Computed values

When TaNi2Mo8 [C2/m] is calculated with EAM (force field), the lowest ω_opt(Γ) (< 0 if imaginary) is 109.7 cm⁻¹.
We ran evGW@r²SCAN on Na3SF [Pm-3m] and found that its calculated min. direct gap is 5.880 eV and its optical transition energy (median) is 9.836 eV.
In experiments on CO2 (Pa-3), the volume is 14.82 Å³/atom (150 K, diffraction). We ran HSE06+D3 on orthorhombic CO₂ [Pbcn] (remark: doubtful: two programs disagree under rVV10) and found that its average volume per atom is 15.6 Å³/atom.
We ran DFT (PBEsol) on rhombohedral MgS₂Sc [R3̄m] and found that its c13 is 58.83 GPa, its c33 is 154.3 GPa, its c44 is 67.59 GPa, its ν (Hill average) is 0.239, its longitudinal sound velocity vl (polycrystalline) is 7.217 km/s and its vt (polycrystal) is 4.225 km/s.
We ran r²SCAN+rVV10 on Nb4W2CoCu [R-3m] and found that its net magnetization is 0.17 μ_B/atom.
When monoclinic Hf₄N₃ [C2/m] (-2% equibiaxial strain in (001)) is calculated with PET-OMAD-S (machine-learned potential), the average volume per atom is 12.7 Å³/atom.
When orthorhombic CoNiRu₆ [Cmmm] (in the CoNiCu₆ lattice) is calculated with DFT (PBEsol), the calculated energy band gap is 0.00 eV.
As measured, Co2GaMn (Fm-3m) has a = 5.767 Å. We ran DFT (PBEsol) on L21 Co₂GaMn and found that its lattice constant a is 5.636 Å, its calculated density is 8.997 g/cc, its ⟨dNN⟩ is 2.441 Å, its shortest center-to-vertex distance in the Mn coordination polyhedron is 2.441 Å and its maximum first-shell bond length around manganese is 2.441 Å.
We ran rev-vdW-DF2 on Y3InTe6 [R3m] and found that its formation enthalpy is -1.08 eV atom⁻¹.
When cubic AuF₆KNaRb [F4̄3m] is calculated with DFT (r2SCAN) (remark: doubtful), the mean distance d_avg of the 6 nearest atoms from the Au site is 2.115 Å.
We ran LDA (VWN) on trigonal MnTe₄Ti [P3̄m1] (+3% equibiaxial strain in (0001)) and found that its net magnetization is 0.45 μ_B/atom.
When TiCoGe [P-62m] (at 5 GPa) is calculated with PET-OMat-S (machine-learned potential), the average volume per atom is 13.4 Å³/atom.
We ran DFT (PBEsol) on tetragonal Ni₄Pd₃ [I4/mmm] and found that its calculated density is 10.70 g/cc, its ⟨dNN⟩ is 2.488 Å, its lattice constant a is 2.640 Å, its cell parameter along the c axis is 24.68 Å and its mean distance d_avg of the 12 nearest atoms from the Pd site is 2.655 Å.
When CuV2O6 [Amm2] is calculated with MACE-MPA-0+D3(BJ) (machine-learned potential), the arithmetic mean of the Voigt and Reuss shear moduli is 20.77 GPa, the VRH-averaged elastic modulus E is 55.84 GPa, the ν (Hill average) is 0.344, the longitudinal sound velocity vl (polycrystalline) is 5.203 km/s, the vt (polycrystal) is 2.536 km/s and the Debye temperature from elastic constants is 344.4 K.
We ran r²SCAN+D4 on hexagonal GaInSSe [P6₃mc] (remark: doubtful: it includes the strain energy of another functional's geometry) and found that its formation enthalpy is -0.67 eV atom⁻¹.
When hexagonal GaO₃Sc [P6₃/mmc] is calculated with DFT (PBEsol), the electron effective mass is 0.27 m_0.
We ran DFT (r2SCAN) on monoclinic AuNaSe₂Te [C2/c] and found that its average volume per atom is 27.9 Å³/atom.
When monoclinic PbSe₂Sn [P2₁/m] is calculated with r²SCAN+rVV10, the calculated min. direct gap is 0.897 eV.
When CaRh3Ge2 [P6/mmm] (-2% uniaxial strain along [0001]) is calculated with DFT (r2SCAN) (remark: doubtful: the k-mesh, or the interpolation on it, may be too coarse), the mean density of states in a window of roughly ±0.2 eV centred on EF is 0.293 states/eV per atom.
When orthorhombic Cd₂SeTe₃Zn₂ [Pmm2] is calculated with hybrid DFT (HSE06), the calculated energy band gap is 1.53 eV.
We ran PET-MAD-S 1.6 (machine-learned potential) on orthorhombic BrClSn [Cmmm] and found that its average volume per atom is 34.1 Å³/atom.
We ran hybrid DFT (HSE06) on rhombohedral Mo₃Si₂W₃ [R32] (+2% equibiaxial strain in (0001)) and found that its mean density of states in a window of roughly ±0.2 eV centred on EF is 0.340 states/eV per atom, its strain-induced change in total energy is 17.26 meV atom⁻¹ and its average in-plane stress (tensile positive) is 9.186 GPa.
When monoclinic Fe₂GeMn₂Sc₄Si₃ [Pm] is calculated with HSE12, the net magnetization is 1.12 μ_B/atom.
When tetragonal AlFe₃Mn₂ [P4/mmm] is calculated with PBEsol+DMFT, the largest paramagnetic-state d-shell local moment at long times is 1.917 μ_B and the max. d-shell μ_inst is 2.638 μ_B.
In experiments on Gd2O2Sb (I4/mmm), a = 3.89 Å (single crystal, 293 K, single-crystal X-ray diffraction). We ran DFT (PBEsol) on tetragonal Gd₂O₂Sb [I4/mmm] and found that its calculated density is 7.928 g/cc, its ⟨dNN⟩ is 2.487 Å, its lattice constant a is 3.844 Å, its cell parameter along the c axis is 13.28 Å and its mean distance d_avg of the 4 nearest atoms from the Gd site is 2.240 Å.
We ran DFT (PBEsol) on hexagonal LiSbSr [P6₃/mmc] and found that its lowest ω_opt(Γ) (< 0 if imaginary) is 70.67 cm⁻¹.
When Sc3BiN [Pm-3m] (on the lattice of Sc3InN) is calculated with MN15-L, the calculated energy band gap is 0.00 eV.
In experiments on GaMn3 (P63/mmc), the ordered moment is 2.4 μB (D0_19, for Mn). We ran hybrid DFT (HSE06) on D019 GaMn₃ and found that its mean density of states in a window of roughly ±0.2 eV centred on EF is 0.492 states/eV per atom, its electron spin polarization in an energy window around EF is -46.72 % and its largest local spin magnetic moment μ_spin is 4.305 μ_B.
When hexagonal AlBa₆BiSb [P6̄] is calculated with WC, the calculated energy band gap is 0.00 eV.
When unstrained IrO4Sr2 (I41/acd) is measured, the saturation moment per atom is 0.02 μB (weak ferromagnetic moment from spin canting, approximate). When tetragonal IrO₄Sr₂ [P4/mmm] (-1% equibiaxial strain in (100)) is calculated with hybrid DFT (HSE06), the net magnetization is 0.00 μ_B/atom.
When tetragonal Li₃S₄Sb [I4/mmm] (under 4.5 GPa pressure) is calculated with EV93 (remark: doubtful: the average over energy may be far from the value at the Fermi level itself, and can even change the other way), the mean density of states in a window of roughly ±0.2 eV centred on EF is 0.453 states/eV per atom.
When Pb2MnNSb [P4/mmm] is calculated with SCAN (remark: not the ground state), the average volume per atom is 22.8 Å³/atom.